Simulation summary

[r²SCAN] La2Au3Al4Ge [P-4m2]: volume = 20.7 Å³ per atom
[r²SCAN] Li4Y3SbSe8 [R-3m]: volume = 23.2 Å³ per atom
[r²SCAN] tetragonal NbS (niobium monosulfide) [I41md]: volume = 15.6 Å³ per atom [experimental value: NbS (P-6m2): volume 15.55 Å³/atom (diffraction)]
[r²SCAN+rVV10] triclinic C18H10Cl8CuF4N2S2 [P-1]: volume = 13.9 Å³ per atom [experimental value: volume 14.81 Å³/atom (293 K, diffraction)]
[r²SCAN] cubic Sc4PtAl [F-43m]: volume = 21.3 Å³ per atom
[r²SCAN] Ag8ZnGa6 [R-3]: volume = 17.8 Å³ per atom
[r²SCAN] tetragonal RbPbCu2F8 [I-4]: volume = 14.4 Å³ per atom
[r²SCAN] tetragonal PdAgZn2 [P4/mmm]: volume = 14.8 Å³ per atom
[r²SCAN] orthorhombic Cs2In2As2O7 [Imm2]: volume = 22.8 Å³ per atom
[r²SCAN] Hf2TiInC [P4/mmm]: volume = 17.3 Å³ per atom
[r²SCAN+U+rVV10] LiWBr6 [C2/m]: volume = 28.2 Å³ per atom
[r²SCAN+U] KCr(PO4)F [Pna21]: volume = 13.3 Å³ per atom [experimental value: volume 13.37 Å³/atom (diffraction)]
[r²SCAN] hexagonal CaCo3Rh3As4 [P-6m2]: volume = 14.6 Å³ per atom
[r²SCAN] VBeH [Cmcm]: volume = 7.6 Å³ per atom
[r²SCAN+rVV10] rhombohedral NaAg2PuCl6 [R-3]: volume = 25.7 Å³ per atom
[r²SCAN] monoclinic LaC2 (lanthanum dicarbide) [C2/c]: volume = 17.3 Å³ per atom [experimental value: LaC2 (I4/mmm): volume 16.95 Å³/atom (diffraction)]
[r²SCAN] cubic CoInSn [F-43m]: volume = 19.4 Å³ per atom
[r²SCAN+rVV10] C15H17O4P [P21]: volume = 9.2 Å³ per atom
[r²SCAN] trigonal Ti3MoAl2 [P-3m1]: volume = 15.9 Å³ per atom
[r²SCAN+rVV10] orthorhombic La2Rh3Bi5 [Cmc21]: volume = 24.4 Å³ per atom
[r²SCAN+rVV10] C10H8O6Pb [C2/c]: volume = 9.6 Å³ per atom
[r²SCAN] orthorhombic Sc2TiNi4Ge4 [Immm]: volume = 14.5 Å³ per atom
[r²SCAN] rhombohedral Ca3Sc2(SeO3)6 [R-3c]: volume = 14.8 Å³ per atom
[r²SCAN] tetragonal SrCaBiF2 [I4mm]: volume = 22.0 Å³ per atom